Calculated properties

monoclinic Y2Pt2In3 [No. 12]
functional: PET-OMAD-S (machine-learned potential)
volume: 21.6 Å³/atom

PtPd3Bi8 [R-3]
functional: r2SCAN
volume: 25.9 Å³/atom

orthorhombic Bi2MoO6 [No. 41]
functional: r2SCAN
volume: 14.1 Å³/atom
experiment: Bi2MoO6 (Pca21): volume 13.64 Å³/atom (diffraction)

Sr3MgIn [Cmcm]
functional: PBEsol
volume: 36.8 Å³/atom

orthorhombic Ba2In2AsP [No. 31]
functional: PBEsol
volume: 30.0 Å³/atom

tetragonal YbPd2Pt [No. 123]
functional: r2SCAN
remark: doubtful
volume: 16.9 Å³/atom

Zr2VCN2 [Imm2]
functional: PBEsol
volume: 11.1 Å³/atom

tetragonal HfZrNb2Si2 [No. 107]
functional: r2SCAN
volume: 17.9 Å³/atom

trigonal Zn3S2Se [No. 157]
functional: HSE06
volume: 21.0 Å³/atom

rhombohedral KIrF6 [No. 166]
functional: r2SCAN+rVV10
volume: 14.4 Å³/atom

IrFe6Ru2 [Immm]
functional: PET-OMat-S (machine-learned potential)
volume: 11.6 Å³/atom

trigonal TeP2O6ClF [No. 143]
functional: r2SCAN+rVV10
volume: 15.8 Å³/atom

orthorhombic Ti3ZnAl [No. 63]
functional: PET-OMat-S (machine-learned potential)
volume: 16.2 Å³/atom

orthorhombic Sr8Sn6SiGe [No. 42]
functional: PBEsol
volume: 32.1 Å³/atom

PbTiO3 [C2/m]
functional: SevenNet-0 (machine-learned potential)
volume: 14.3 Å³/atom
experiment: PbTiO3 (P4mm): volume 12.63 Å³/atom (diffraction)

monoclinic Sc6Zn6SnSi2 [No. 12]
functional: PBEsol
volume: 17.2 Å³/atom

tetragonal Fe4CoPd2Ni [No. 99]
functional: PBEsol
volume: 12.1 Å³/atom

Al2Ga4SeS5 [Cm]
functional: rev-vdW-DF2
volume: 22.4 Å³/atom

hexagonal Sc4C2SSe [No. 187]
functional: r2SCAN
volume: 15.9 Å³/atom

monoclinic LaTl5S4 [No. 12]
functional: r2SCAN
volume: 30.9 Å³/atom

orthorhombic CdZn4SeTe4 [No. 44]
functional: HSE06
volume: 28.9 Å³/atom

tetragonal WPt4 [No. 87]
functional: PBEsol
volume: 15.0 Å³/atom

hexagonal B4As3P [No. 186]
functional: MS1
volume: 13.2 Å³/atom

hexagonal InGaO3 [No. 194]
functional: MACE-MPA-0 (machine-learned potential)
volume: 12.0 Å³/atom
experiment: volume 11.42 Å³/atom (diffraction)